Calculations on ordered Ge<sub>0.25</sub>Si<sub>0.75</sub> (space group R3m, No. 160) (ε<sub>biax</sub> = +3% in the (0001) plane) with GFN1-xTB (tight binding) (remark: without LO-TO splitting) yield a highest zone-center phonon of 398 cm-1. Experiment gives Ge0.25Si0.75 (diamond-type random alloy, Fd-3m) a highest zone-centre phonon of 502 cm⁻¹ (film, 300 K, Raman scattering).
With DFT (PBEsol), we obtain for wurtzite InN (space group P63mc) (+2% biaxial strain in the (10-10) plane) a lowest optical phonon at the zone centre (negative if imaginary) of 81.95 cm⁻¹.
Calculations on LaAlSi (space group I41md) (+2% biaxial strain in the (001) plane, other dimensions held) with r2SCAN meta-GGA yield a theoretical band gap of 0.00 eV.
Calculations on intermetallic Co<sub>2</sub>NiCu (space group P-6m2, No. 187) with DFT-LDA yield a density of states within about 0.2 eV of the Fermi level of 0.991 states/eV per atom, a mean Fermi velocity of 2.963 10⁵ m/s, a spin polarisation near the Fermi level of -64.81 % and a largest spin moment on one atom of 1.613 μB.
Calculations on Hf2Nb2Mo2C5 (space group Cm) (-1.6% biaxial strain in the (001) plane) with r2SCAN meta-GGA yield a volume of 12.0 Å³/atom.
With DFT (PBEsol), we obtain for MgCo<sub>6</sub>Si<sub>4</sub>Ge<sub>2</sub> (space group P3m1, No. 156) a lattice constant a of 4.896 Å, a lattice constant c of 7.465 Å, a density of 6.810 g/cm³, a mean distance to the nearest neighbour of 2.350 Å, a shortest distance from Ge to its first shell of neighbours of 2.366 Å and a longest distance from Ge to its first shell of neighbours of 2.558 Å.
Calculations on intermetallic TiMoNb<sub>3</sub>Ru<sub>5</sub> (space group Pm, No. 6) (+1% uniaxial deformation along [100]) with r2SCAN meta-GGA yield a density of states within about 0.2 eV of the Fermi level of 0.641 states/eV per atom.
With LAK, we obtain for ordered Ga<sub>0.75</sub>Al<sub>0.25</sub>N (space group P3m1, No. 156) (-1.6% uniaxial deformation along [0001]) an energy relative to the unstrained cell of 3.862 meV/atom and a uniaxial stress, positive in tension of -6.203 GPa.